First-principles data

DFT-PBE run on ScInAl2N4 (space group P3m1), -2.25% biaxial strain in the (11-20) plane (remark: without LO-TO splitting) finished: top zone-centre optical mode = 791 cm⁻¹
PET-OMat-S (machine-learned potential) run on cubic lanthanum dihydride (remark: without LO-TO splitting) finished: top zone-centre optical mode = 953 cm⁻¹
SevenNet-l3i5 (machine-learned potential) run on cesium bismuth fluoride CsBiF4 (space group R-3m) (remark: without LO-TO splitting) finished: top zone-centre optical mode = 422 cm⁻¹
CHGNet 0.3.0 (machine-learned potential) run on hafnium niobium vanadium oxide HfNbV2O8 (space group P2/m) (remark: without LO-TO splitting) finished: top zone-centre optical mode = 690 cm⁻¹
DFT-PBE run on calcium mercury fluoride CaHgF4 (space group Cmmm) (remark: doubtful; without LO-TO splitting) finished: top zone-centre optical mode = 420 cm⁻¹
PET-OMat-S (machine-learned potential) run on alpha-iron disilicide, uniaxial [100] strain of +1.5% (remark: without LO-TO splitting) finished: top zone-centre optical mode = 528 cm⁻¹
DFT-PBE run on rubidium tin tribromide (RbSnBr3) (space group Pm-3m), +1% (111) biaxial strain (remark: without LO-TO splitting) finished: top zone-centre optical mode = 41 cm⁻¹
DFT-PBE run on platinum(IV) selenide (PtSe2), 2D sheet, with the lattice vectors of PtS2 (remark: without LO-TO splitting) finished: top zone-centre optical mode = 233 cm⁻¹
MACE-MPA-0 (machine-learned potential) run on Sb2SeTe2, 2D sheet, ε_xx = +1%, other strain components zero, x ∥ shortest lattice vector (remark: without LO-TO splitting) finished: top zone-centre optical mode = 186 cm⁻¹
DFT-PBEsol run on D019 yttrium trialuminide (space group P63/mmc), -2.4% (0001) biaxial strain (remark: without LO-TO splitting) finished: top zone-centre optical mode = 316 cm⁻¹
MACE-MPA-0 (machine-learned potential) run on CoNiCu intermetallic (space group Cm) (remark: without LO-TO splitting) finished: top zone-centre optical mode = 262 cm⁻¹
MACE-MPA-0 (machine-learned potential) run on B2 NiGa (space group Pm-3m) (remark: without LO-TO splitting) finished: top zone-centre optical mode = 194 cm⁻¹
Stillinger-Weber (force field) run on Hg3S2Se (space group P3m1), under 2 GPa pressure (remark: without LO-TO splitting) finished: top zone-centre optical mode = 353 cm⁻¹
Stillinger-Weber (force field) run on ordered CdSe0.5Te0.5 (space group R3m), +1.5% (0001) biaxial strain (remark: without LO-TO splitting) finished: top zone-centre optical mode = 237 cm⁻¹
DFT-r2SCAN run on B1 strontium monosulfide (remark: without LO-TO splitting) finished: top zone-centre optical mode = 185 cm⁻¹ [observed: zone-centre TO phonon = 185 cm⁻¹]
DFT-PBEsol run on ordered W0.75Mo0.25O3 (space group P4), -2% (100) biaxial strain (remark: without LO-TO splitting) finished: top zone-centre optical mode = 1063 cm⁻¹
PET-OMat-S (machine-learned potential) run on HfVCSi (space group R3m) (remark: without LO-TO splitting) finished: top zone-centre optical mode = 624 cm⁻¹
rigid-ion Morse (force field) run on rutile tin(IV) oxide (space group P42/mnm), +0.5% (001) biaxial strain (remark: without LO-TO splitting) finished: top zone-centre optical mode = 846 cm⁻¹ [observed: unstrained SnO2 (rutile, P42/mnm): highest zone-centre phonon = 779.2 cm⁻¹ (powder, Raman)]
PET-OMat-S+D3(BJ) (machine-learned potential) run on Cd3ZnS3Se (space group R3m), +2.4% (10-10) biaxial strain (remark: without LO-TO splitting) finished: top zone-centre optical mode = 280 cm⁻¹
MACE-MPA-0 (machine-learned potential) run on Pb2ZrTiO6 (space group P4/mmm) (remark: without LO-TO splitting) finished: top zone-centre optical mode = 716 cm⁻¹
PET-OMAD-S (machine-learned potential) run on Hf5Nb intermetallic (space group Pmm2) (remark: without LO-TO splitting) finished: top zone-centre optical mode = 145 cm⁻¹
PET-OMat-S (machine-learned potential) run on niobium titanium silicide NbTiSi2 (space group Pmmm) (remark: without LO-TO splitting) finished: top zone-centre optical mode = 388 cm⁻¹
DFT-PBE run on alpha-lanthanum carbide, under 8 GPa pressure (remark: without LO-TO splitting) finished: top zone-centre optical mode = 1665 cm⁻¹
RPBE run on BVC2 (space group P63mc) (remark: without LO-TO splitting) finished: top zone-centre optical mode = 795 cm⁻¹